DFT results

## (20$\bar{1}$) Cu$_{2}$IrO$_{5}$ surface (C2/c)
DFT-r2SCAN results
γ$_{surf}$: 0.9 J/m2

## β-Mg3As2 (P-3m1)
r2SCAN+rVV10 results
shear modulus G: 28 GPa
Young's modulus (Y): 73 GPa

## Sr$_{3}$PbSe$_{3}$S (Pm$\bar{3}$m)
r2SCAN+rVV10 results
volume: 29 Å^3/atom

## (100) HfNi$_{7}$ surface (Fm$\bar{3}$m)
DFT-r2SCAN results
γ$_{surf}$: 2.3 J/m2

## Ni$_{7}$Ge (Fm$\bar{3}$m)
DFT-r2SCAN results
largest site-resolved magnetic moment: 0.88 Bohr magnetons
magnetization: 0.51 T
magnitude of the spin polarisation P at the Fermi energy: 68 %
energy of the lowest non-ferromagnetic order relative to the ferromagnetic state: 33 meV per magnetic atom

## YScGe$_{3}$ (P6$_{3}$/mmc)
DFT-r2SCAN results
E$_{f}$: -0.6 eV atom⁻¹

## (10$\bar{1}$1) Lu$_{3}$CuSiS$_{7}$ surface (P6$_{3}$)
DFT-r2SCAN results
remark: perhaps lowered by a distortion
γ$_{surf}$: 0.7 J/m2

## NaRh$_{5}$P$_{3}$ (P4/nmm)
DFT-r2SCAN results
E$_{f}$: -0.8 eV atom⁻¹

## LaYS$_{4}$ (P2$_{1}$)
G₀W₀@r2SCAN (with r2SCAN's spin-orbit coupling added) results
theoretical direct bandgap E$_{g}$,dir (G0W0 with SOC): 2.01 eV
smallest vertical gap minus band gap by single-shot GW including spin-orbit effects: 0.76 eV

## Sc$_{6}$Ta$_{2}$C$_{7}$ (Fm$\bar{3}$m), He$_\text{i}$
DFT-r2SCAN results
binding energy for single-He insertion: -0.66 eV
ΔV on adding one He atom: 1.8 Å^3
change in total magnetization of the cell upon insertion of one He atom: -0.79 Bohr magnetons

## silicon carbide (SiC) (P$\bar{3}$m1), (01$\bar{1}$3) facet
DFT-r2SCAN results
γ$_{surf}$: 3.2 J/m2
measured: SiC (hexagonal, P63mc): mean surface energy = 3 J/m²

## Ti$_{9}$Si$_{5}$Te$_{2}$ (P2$_{1}$/c)
DFT-r2SCAN results
Wulff-averaged surface energy: 0.62 J/m2
Wulff area fraction of the main facet family: 76 %
degree of flatness of the equilibrium particle shape: 5.72
elongation of the equilibrium crystal shape: 1.03
equilibrium crystal shape (ECS) sphericity Ψ: 0.57
formation energy ΔE$_{f}$ for a 5 nm crystallite: -0.659 eV atom⁻¹

## GeSi8 (P21/m)
r2SCAN+rVV10 results
shear modulus G: 62 GPa
Young's modulus (Y): 151 GPa

## LuYGe$_{2}$ (Amm2)
DFT-r2SCAN results
mean energy for a set of vacant lattice sites: 1.77 eV

## (110) Ac$_{3}$AlO$_{6}$ surface (Cmc2$_{1}$)
DFT-r2SCAN results
γ$_{surf}$: 0.8 J/m2

## L12 TiNi3 (Pm-3m)
DFT-r2SCAN results
theoretical band gap E$_{g}$: 0.0 eV

## CoGaS$_{3}$ (P$\bar{3}$m1)
r2SCAN+rVV10 results
volume: 18 Å^3/atom

## TiVGe (I4/mmm)
DFT-r2SCAN results
ρ: 6.30 g/cm3
ΔE vs. competing phases: -28 meV/atom
cohesive energy (E$_{coh}$): 5.05 eV atom⁻¹
D(E$_{F}$): 0.44 per eV per atom

## Ti$_{7}$Ge$_{16}$O$_{45}$(TeO$_{3}$) (P1)
DFT-HSE06 results
E$_{f}$: -2.1 eV atom⁻¹

## Ti3Au2C2 (P63mc)
DFT-r2SCAN results
K$_{0}$: 174 GPa

## tetragonal Na2BaGeTe4 (#121)
r2SCAN+rVV10 results
net magnetic moment μ: 0.0 μ_B/atom

## pyrochlore La2Hf2O7 (Fd-3m)
DFT-r2SCAN results
ρ: 7.93 g/cm3
ΔE vs. competing phases: -70 meV/atom
cohesive energy (E$_{coh}$): 7.53 eV atom⁻¹
measured: density = 7.84 g/cm³ (pyrochlore)

## Ca$_{3}$Cd$_{2}$As$_{2}$Se$_{2}$ (R$\bar{3}$m)
r2SCAN+rVV10 results
volume: 25 Å^3/atom

## YInS$_{2}$ (R$\bar{3}$m)
DFT-HSE06 results
theoretical band gap E$_{g}$: 1.5 eV

## CaGaN (P4/nmm)
DFT-r2SCAN results
volume: 16 Å^3/atom
measured: volume = 16.05 Å³/atom (diffraction)

## Y$_{2}$WN$_{4}$ (Pnma)
DFT-HSE06 results
theoretical band gap E$_{g}$: 3.2 eV

## (001) NaPtGa$_{2}$ surface (Pnma)
r2SCAN+rVV10 results
workfunction: 3.4 eV

## Ba$_{4}$CoNb$_{3}$O$_{12}$ (R$\bar{3}$m)
DFT-r2SCAN results
shear modulus G: 74 GPa
Young's modulus (Y): 190 GPa

## (101) BeSc$_{2}$Te$_{4}$ surface (Pnma)
r2SCAN+rVV10 results
γ$_{surf}$: 0.5 J/m2

## CoGa(BO3)2 (R-3)
DFT-HSE06 results
theoretical band gap E$_{g}$: 4.3 eV

## (100) Ba$_{4}$Pm$_{2}$Cu$_{5}$TaO$_{14}$ surface (P4/mbm)
DFT-r2SCAN results
remark: 4f levels left out
E$_{vac}$ − E$_{VBM}$: 4.9 eV

## NbPS (Immm), compare: mixture
DFT-PBEsol results
V$_{0}$ (PBEsol): 15.78 Å^3/atom
E$_{f}$ (PBEsol): -0.949 eV atom⁻¹
measured: volume = 16.08 Å³/atom (diffraction)